Calculated properties

Within PBEsol, tetragonal Ga2AgZr (space group No. 123) (at 3 GPa) is found to have a lowest optical phonon frequency at Γ (imaginary shown as negative) of 100.3 1/cm.

Within BEEF-vdW, monoclinic PbAl2HgBr4 (space group No. 12) (on the lattice of HgTl2PbBr4) is found to have a density of states within about 0.2 eV of the Fermi energy of 0.177 states/eV per atom.

Within LDA+SOC, Mn3Rh (space group Pm-3m) is found to have a density of states within about 0.2 eV of the Fermi energy of 1.514 states/eV per atom.

orthorhombic ScYN2 (space group No. 59) (+1.5% biaxial strain in the (001) plane) was studied in r2SCAN, where its first-shell Sc bond distance (max.) equals 2.404 angstrom and its εzz (z normal to the (001) plane) equals -0.672 %.

cubic AlFeRuHf (space group No. 216) was studied in PBEsol, where its lowest optical phonon frequency at Γ (imaginary shown as negative) equals 195.6 1/cm.

Within mBEEF, tetragonal Au2Ti (space group No. 139) (-1.2% biaxial strain in the (100) plane) is found to have a net magnetization of 0.16 μ_B/atom.

Within HSE06, rhombohedral BiFeO3 (space group R3c) (-1% biaxial strain in the (10-10) plane) is found to have a lowest optical phonon frequency at Γ (imaginary shown as negative) of 74.43 1/cm.

Within PBEsol, scheelite-type zirconium germanate (-0.75% biaxial strain in the (001) plane) is found to have an E(ε) − E(0) of 1.718 meV per atom and an average in-plane normal stress (+ tensile, − compressive) of -3.557 GPa.

rhombohedral magnesium zirconate (MgZrO3) (space group No. 161) was studied in PET-OMAD-S (machine-learned potential), where its K0 equals 154 GPa.

Experimentally, CaSnO3 (Pnma) has an optical gap of 4.44 eV (at an unstated temperature). Within r²SCAN50, cubic perovskite calcium stannate (space group No. 221) is found to have a calculated energy band gap of 7.74 eV.

Within PBEsol, hexagonal NiAlP (space group No. 187) is found to have an atomic volume of 13.3 Å³/atom.

Within PBEsol, K2TeCl4I2 (space group I4/mmm) (at 4.5 GPa) is found to have a lowest optical phonon frequency at Γ (imaginary shown as negative) of -70.60 1/cm, a relative permittivity εr (electronic contribution, averaged over directions) of 5.324, an orientationally averaged refractive index in the long-wavelength limit of 2.307 and an extraordinary minus ordinary refractive index of 0.430.

cubic CuLa2Si (space group No. 225) was studied in r²SCAN+D3(BJ), where its calculated energy band gap equals 0.00 eV.

Within LDA, cubic Co3VTe4 (space group No. 215) is found to have a lowest optical phonon frequency at Γ (imaginary shown as negative) of 70.98 1/cm.

monoclinic HfSnO3 (space group No. 11) was studied in PBEsol, where its polycrystalline transverse sound velocity equals 2.610 km s⁻¹ and its elastic Debye temperature θD equals 355.8 K.

Within PET-MAD-S 1.6 (machine-learned potential), tetragonal AlPd8 (space group No. 139) is found to have a lowest optical phonon frequency at Γ (imaginary shown as negative) of 104.3 1/cm.

ScInNb2S8 (space group P2) was studied in r²SCAN+D3(BJ)-ATM, where its harmonic average of the effective mass of holes over crystal directions equals 0.381 m₀ and its maximum zone-centre phonon frequency ω_max of the modelled cell equals 407.8 1/cm.

cubic In6Zr (space group No. 225) was studied in MS-PBEl, where its calculated energy band gap equals 0.00 eV.

KRb2TeF (space group P4/mmm) was studied in PBEsol+D3(BJ), where its atomic volume equals 29.4 Å³/atom.

Within r2SCAN, monoclinic SnSc4O8 (space group No. 12) (remark: doubtful) is found to have a harmonic average of the effective mass of holes over crystal directions of 4.240 m₀.

MgCdPb2As4 (space group I-4) was studied in r2SCAN (remark: without LO-TO splitting), where its maximum zone-center phonon frequency (no LO-TO splitting) equals 287 1/cm.

orthorhombic Sn2C3Si3 (space group No. 35) was studied in r2SCAN, where its E_f equals 0.69 eV atom⁻¹.

MgAuZn2Se4 (space group I-42m) (+2.4% biaxial strain in the (001) plane, other dimensions held) was studied in HSE06, where its calculated energy band gap equals 0.00 eV.

hexagonal W2P3 (space group No. 187) was studied in r2SCAN, where its intrinsic resistivity at 300 K equals 36.9 micro-ohm cm.